Relaxed structures from a DFT study of Li on Al's site in AlN (P63mc)

They can include metastable forms and reference structures, such as a clean host or a free molecule. Learned potentials proposed many of the starting structures, and made any amorphous part.

A periodic cell (Al31LiN32, charge +1, net moment 1 μB), relaxed in DD-RSH-CAM with forces of up to 0.22 eV/Å left:
64
Lattice="7.7677 2.6908 -4.9791 -1.5535 8.0724 -4.9791 7.7677 2.6908 4.9791" pbc="T T T"
N 4.657 9.876 -8.05
N 7.762 9.873 -8.057
Al 3.098 8.978 -7.468
Al 6.215 8.963 -7.448
N 7.781 6.436 -5.605
N 3.097 8.994 -5.56
N 6.211 8.995 -5.57
N 9.352 9.012 -5.558
N 4.634 6.323 -5.546
N 10.919 11.722 -5.53
Al 6.25 7.197 -4.977
Al 9.291 7.219 -4.959
Al 4.702 9.871 -4.972
Al 7.781 9.861 -4.985
Al 10.885 9.886 -4.955
Al 3.064 7.229 -4.944
Al 12.551 12.45 -4.94
Al 4.374 4.686 -4.834
Li 7.775 4.766 -4.751
N 1.574 4.516 -3.078
N 4.655 4.482 -3.057
N 10.885 4.495 -3.051
N 3.115 7.197 -3.054
N 6.211 7.164 -3.085
N 9.342 7.203 -3.051
N 4.67 9.854 -3.088
N 7.756 9.852 -3.094
N 10.878 9.88 -3.057
N 13.968 9.865 -3.056
N 12.465 7.161 -3.004
N 7.773 4.499 -2.865
Al 0.006 3.61 -2.459
Al 3.075 3.586 -2.452
Al 6.242 3.595 -2.465
Al 9.302 3.591 -2.463
Al 1.559 6.296 -2.468
Al 4.679 6.305 -2.451
Al 7.775 6.289 -2.477
Al 10.873 6.311 -2.452
Al 6.222 8.931 -2.477
Al 9.312 8.995 -2.483
Al 12.434 8.982 -2.468
Al 3.141 8.978 -2.442
N 3.107 3.623 -0.557
N 6.179 3.577 -0.561
N 9.377 3.58 -0.565
N 4.647 6.258 -0.563
N 7.784 6.304 -0.59
N 10.869 6.294 -0.556
N 6.212 8.776 -0.581
N 9.289 9.027 -0.572
Al 7.787 4.504 -0.121
Al 4.679 4.513 0.045
Al 10.887 4.488 0.048
Al 6.221 7.078 0.043
Al 9.267 7.205 0.021
Al 7.652 9.753 0.03
Al 3.378 1.987 0.142
N 7.772 4.566 1.752
N 10.836 4.478 1.968
Al 6.337 3.599 2.368
Al 9.206 3.59 2.358
N 7.081 3.251 4.139
N 8.473 3.251 4.136

A periodic cell (Al31LiN32, charge +1, net moment 3 μB), relaxed in HSE06 with forces of up to 0.27 eV/Å left:
64
Lattice="7.7677 2.6908 -4.9791 -1.5535 8.0724 -4.9791 7.7677 2.6908 4.9791" pbc="T T T"
N 4.65 9.859 -8.047
N 7.76 9.861 -8.044
Al 6.197 8.966 -7.462
N 4.645 6.278 -5.564
N 7.761 6.502 -5.634
N 3.112 8.963 -5.565
N 6.205 8.977 -5.565
N 9.317 8.966 -5.568
N 10.87 11.651 -5.562
Li 7.733 4.476 -5.095
Al 4.66 4.483 -4.968
Al 3.097 7.171 -4.969
Al 4.658 9.874 -4.966
Al 7.763 9.855 -4.976
Al 10.875 9.872 -4.969
Al 12.422 12.571 -4.969
Al 6.139 7.206 -4.948
Al 9.38 7.2 -4.938
N 1.549 4.488 -3.086
N 4.638 4.485 -3.066
N 10.875 4.487 -3.061
N 3.099 7.178 -3.073
N 6.199 7.184 -3.067
N 9.322 7.175 -3.062
N 12.424 7.176 -3.072
N 4.655 9.875 -3.075
N 7.762 9.851 -3.084
N 10.864 9.865 -3.074
N 13.963 9.871 -3.086
N 7.764 4.486 -2.869
Al 3.094 3.585 -2.488
Al 6.154 3.56 -2.483
Al 9.369 3.556 -2.457
Al 1.557 6.271 -2.488
Al 4.647 6.273 -2.482
Al 7.757 6.341 -2.462
Al 10.881 6.282 -2.465
Al 3.117 8.967 -2.476
Al 6.2 8.983 -2.48
Al 9.32 8.975 -2.482
Al 12.417 8.966 -2.484
Al 10.87 11.653 -2.488
N 1.756 0.779 -0.66
N 3.11 3.588 -0.581
N 6.208 3.587 -0.581
N 9.317 3.585 -0.568
N 13.917 6.25 -0.58
N 4.646 6.276 -0.588
N 7.758 6.28 -0.568
N 10.863 6.274 -0.578
N 6.201 8.964 -0.584
N 9.321 8.961 -0.587
Al 3.175 1.831 0.042
Al 4.665 4.495 0.013
Al 7.756 4.48 0.004
Al 10.884 4.488 0.002
Al 6.185 7.176 0
Al 9.328 7.17 0.001
Al 7.756 9.785 0.033
N 7.764 4.486 1.924
N 10.88 4.488 1.898
Al 9.327 3.58 2.409
Al 7.755 6.29 2.419
Al 6.205 3.59 2.532

A periodic cell (Al31LiN32, charge +1, net moment 1 μB), relaxed in DD-RSH-CAM with forces of up to 0.23 eV/Å left:
64
Lattice="7.7677 2.6908 -4.9791 -1.5535 8.0724 -4.9791 7.7677 2.6908 4.9791" pbc="T T T"
N 4.651 9.861 -8.05
N 7.761 9.862 -8.043
Al 6.195 8.968 -7.463
N 4.646 6.278 -5.564
N 7.761 6.518 -5.641
N 3.115 8.964 -5.566
N 6.208 8.978 -5.565
N 9.319 8.967 -5.568
N 10.868 11.649 -5.563
Li 7.711 4.455 -5.12
Al 4.662 4.477 -4.973
Al 3.098 7.171 -4.97
Al 4.66 9.873 -4.967
Al 7.765 9.854 -4.973
Al 10.874 9.874 -4.971
Al 12.416 12.577 -4.975
Al 6.133 7.211 -4.947
Al 9.385 7.207 -4.938
N 1.55 4.488 -3.086
N 4.638 4.485 -3.067
N 10.874 4.485 -3.062
N 3.1 7.177 -3.075
N 6.2 7.183 -3.066
N 9.32 7.175 -3.063
N 12.421 7.178 -3.075
N 4.656 9.871 -3.079
N 7.763 9.851 -3.083
N 10.863 9.866 -3.074
N 13.961 9.873 -3.086
N 7.766 4.488 -2.846
Al 3.094 3.586 -2.488
Al 6.147 3.557 -2.478
Al 1.559 6.271 -2.487
Al 4.646 6.271 -2.483
Al 10.882 6.282 -2.464
Al 7.757 6.35 -2.45
Al 3.119 8.966 -2.475
Al 6.2 8.985 -2.479
Al 9.322 8.975 -2.481
Al 12.416 8.967 -2.484
Al 10.872 11.653 -2.489
Al 9.377 3.553 -2.446
N 1.766 0.774 -0.664
N 3.11 3.588 -0.58
N 6.208 3.587 -0.58
N 9.317 3.585 -0.563
N 13.909 6.246 -0.585
N 4.647 6.277 -0.589
N 7.757 6.282 -0.563
N 10.859 6.273 -0.579
N 6.201 8.966 -0.584
N 9.321 8.961 -0.587
Al 3.185 1.833 0.044
Al 4.665 4.497 0.014
Al 7.755 4.48 0.009
Al 10.887 4.487 0.004
Al 6.183 7.178 0.002
Al 9.33 7.172 0.002
Al 7.758 9.777 0.036
N 7.763 4.485 1.929
N 10.881 4.489 1.898
Al 9.33 3.579 2.4
Al 7.754 6.292 2.409
Al 6.197 3.585 2.537
